First-principles data

V3CoGaTe8 (R3m)
functional: DFT (PBEsol)
remark: doubtful: the cell's symmetry or starting geometry may have kept it from a lower structure
net moment: 0.37 μB per atom

Se (elemental selenium) (Pnnm)
functional: r2SCAN+D3(BJ)
volume: 30.7 Å³ per atom
experiment: Se (P21/c): volume 29.81 Å³/atom (299 K, diffraction)

Cs$_{2}$SrF$_{4}$ (I4/mmm)
functional: r2SCAN meta-GGA
energy of formation: -3.45 eV per atom

In2Te3 (Fmm2)
functional: rev-vdW-DF2
density of states within about 0.2 eV of the Fermi level: 0.401 states/eV per atom

In2Sn7 (P-31m), +1% biaxial strain in the (0001) plane, other dimensions held
functional: DFT (PBEsol)
density of states within about 0.2 eV of the Fermi level: 0.450 states/eV per atom
mean in-plane stress, positive in tension: 1.192 GPa

Mo$_{3}$Ir$_{2}$Cu$_{3}$ (R32)
functional: optB88-vdW
remark: doubtful: it includes the strain energy of another functional's geometry
energy of formation: 0.11 eV per atom

Sr$_{6}$IrO (P$\bar{3}$1m), +0.8% uniaxial strain along [0001]
functional: DFT (PBEsol)
density of states within about 0.2 eV of the Fermi level: 0.660 states/eV per atom
energy relative to the unstrained cell: 0.455 meV/atom
uniaxial stress, positive in tension: 0.460 GPa

Nb$_{4}$ReMo (Cmmm), at 6 GPa
functional: r2SCAN meta-GGA
volume: 16.5 Å³ per atom

Co$_{2}$C (dicobalt carbide) (Pnnm), +1.6% uniaxial strain along [001], other dimensions held
functional: r2SCAN meta-GGA
density of states within about 0.2 eV of the Fermi level: 0.914 states/eV per atom
energy relative to the unstrained cell: 3.265 meV/atom
uniaxial stress, positive in tension: 7.134 GPa

Pb$_{3}$HgSnS$_{5}$ (R3m)
functional: AK13
hole mass (harmonic mean over directions): 0.369 m_e

RbVBr$_{6}$ (F$\bar{4}$3m), +1.5% uniaxial strain along [001]
functional: HSE06 hybrid DFT
density: 3.430 g/cm³
mean distance to the nearest neighbour: 2.583 Å
shortest distance from V to its first shell of neighbours: 2.417 Å
longest distance from V to its first shell of neighbours: 2.423 Å

Zr$_{2}$Ir$_{2}$Cu (C2/c)
functional: SOGGA11
density of states within about 0.2 eV of the Fermi level: 0.843 states/eV per atom

CaIn$_{2}$Sb (P4/mmm)
functional: HISS
volume: 27.2 Å³ per atom

CH$_{7}$N$_{7}$O$_{4}$ (Pc), -3% biaxial strain in the (001) plane
functional: DFT-LDA
calculated band gap: 1.83 eV

Ba$_{2}$CaAs$_{2}$ (Cmc2$_{1}$)
functional: PET-OMat-S (machine-learned potential)
bulk modulus: 30 GPa

Pd$_{10}$CdGaAs$_{2}$ (Pmmm), -0.5% biaxial strain in the (100) plane
functional: DFT (PBEsol)
density of states within about 0.4 eV of the Fermi level: 0.336 states/eV per atom
energy relative to the unstrained cell: 0.498 meV/atom
mean in-plane stress, positive in tension: -1.004 GPa